Hf2GeSiO8 (P-4m2) by GW (G0W0 from PBEsol) → computed lowest direct band-gap energy E_dir 5.418 eV
ZrSn2S6 (P-3m1) by r2SCAN+rVV10 → computed lowest direct band-gap energy E_dir 1.890 eV
ZnCdSe4 (P21/c) by CAM-B3LYP → computed lowest direct band-gap energy E_dir 4.630 eV
Cd2Hg4S3Se3 (P3m1), ε_biax = +2.4% in the (0001) plane by r2SCAN0 → computed lowest direct band-gap energy E_dir 1.173 eV
SrYAgSe3 (Cmcm), ε_biax = +1% in the (100) plane by hybrid DFT (HSE06) → computed lowest direct band-gap energy E_dir 2.435 eV
C2Br3N (P21/c), P = 1.5 GPa by HSE06+D3(BJ) → computed lowest direct band-gap energy E_dir 4.155 eV
chalcopyrite cadmium tin diphosphide (I-42d), [110], [001] shear strain component = +5.4% by B3LYP → computed lowest direct band-gap energy E_dir 1.240 eV [observed: unstrained CdSnP2 (chalcopyrite, I-42d): band gap 1.17 eV (298 K, direct)]
C22H16N2 (P21/c), P = 0.5 GPa by r2SCAN+D3(BJ) → computed lowest direct band-gap energy E_dir 2.171 eV
pyrochlore indium pyrosilicate by RS-DDH → computed lowest direct band-gap energy E_dir 4.912 eV
SrSb4O6Br2 (I4/mmm), +0.75% biaxial strain in the (001) plane by HISS+SOC → computed lowest direct band-gap energy E_dir 1.875 eV
Ti3PtS8 (R-3m) by vdW-DF-cx (remark: doubtful: the gap is so narrow that the bands may be crossed or inverted) → computed lowest direct band-gap energy E_dir 0.065 eV
Ca3GeSe4 (P4/mmm), keeping the Ca3SnSe4 lattice by sX-LDA → computed lowest direct band-gap energy E_dir 1.332 eV
NaIn4I5 (R-3m), +3.6% biaxial strain parallel to (0001), zero out-of-plane strain by DFT (r2SCAN) → computed lowest direct band-gap energy E_dir 1.934 eV
Ag2SbInTe4 (C2) by hybrid DFT (HSE06) → computed lowest direct band-gap energy E_dir 1.471 eV
MoCl6 (P-31m) by mTASK → computed lowest direct band-gap energy E_dir 1.565 eV
corundum-type Mg4Ta2O9 (P-3c1), +3% biaxial strain in the (11-20) plane by MS2 → computed lowest direct band-gap energy E_dir 4.478 eV
Mg3N2 (P-3m1) by optB88-vdW → computed lowest direct band-gap energy E_dir 1.642 eV [observed: Mg3N2 (anti-bixbyite, Ia-3): band gap 2.8 eV]
sulphur (Pnnm) by rev-vdW-DF2 → computed lowest direct band-gap energy E_dir 2.145 eV
lead diiodide, atomically thin sheet, in-plane ε_xx = ε_yy = +1% by WC → computed lowest direct band-gap energy E_dir 2.769 eV
Pb2SnZnS4 (Pm), P = 8 GPa by hybrid DFT (HSE06) → computed lowest direct band-gap energy E_dir 1.736 eV, hole effective mass (harmonic mean over directions) 0.378 m₀
CaIn2BaCl6 (R3) by DFT (PBEsol) → computed lowest direct band-gap energy E_dir 3.606 eV
Sn2SeTe, sheet, +2% biaxial strain in its plane by hybrid DFT (HSE06) → computed lowest direct band-gap energy E_dir 1.437 eV, hole effective mass (harmonic mean over directions) 0.296 m₀, energy relative to the unstrained structure 5.784 meV per atom, mean normal membrane stress (tension positive) 0.820 N/m
Ge2MgS2Te (P-3m1) by DFT (r2SCAN) → computed lowest direct band-gap energy E_dir 1.404 eV
BaYAgSe3 (Cmcm), ε_biax = -1% in the (001) plane by DFT (r2SCAN) → computed lowest direct band-gap energy E_dir 1.955 eV
Be3ZnS3Te (Pm) by TASK → computed lowest direct band-gap energy E_dir 2.839 eV
Cd3HgS2Se2 (R3m), ε_biax = +0.8% in the (11-20) plane by DFT (r2SCAN) → computed lowest direct band-gap energy E_dir 0.539 eV
trilithium tantalate (Pmn21), P = 2.5 GPa by DFT (r2SCAN) → computed lowest direct band-gap energy E_dir 4.576 eV [observed: Li3TaO4 (alloy, Fm-3m) at ambient pressure: smallest direct gap 4.95 eV (diffuse reflectance)]
Pb2ZrO2Se2 (I4/mmm) by hybrid DFT (HSE06) → computed lowest direct band-gap energy E_dir 2.169 eV, hole effective mass (harmonic mean over directions) 0.257 m₀
Ba4Sr3MgGe4 (Pm), +2.25% biaxial strain parallel to (001), zero out-of-plane strain by DFT (PBEsol) (remark: doubtful: the gap is so narrow that the bands may be crossed or inverted) → computed lowest direct band-gap energy E_dir 0.103 eV
CdTeMoO6 (P21212) by hybrid DFT (HSE06) → computed lowest direct band-gap energy E_dir 4.410 eV [observed: CdTeMoO6 (tetragonal, P-421m): band gap 3.59 eV]
AlO (Imm2), on the lattice of GaO by DFT (PBEsol) → computed lowest direct band-gap energy E_dir 2.503 eV
zinc carbodiimide (R-3m), +2% axial strain along [1-100] at fixed cross-section by hybrid DFT (HSE06) → computed lowest direct band-gap energy E_dir 4.672 eV